Q: What does r2SCAN+D3(BJ) give for rhombohedral PtS<sub>2</sub> (R-3m, no. 166) (under biaxial strain of -1.2% in the (0001) plane)?
A: The mean atomic volume is 19 Å³ per atom.
When unstrained PtS2 (P-3m1) is measured, the volume is 18.26 Å³/atom (diffraction).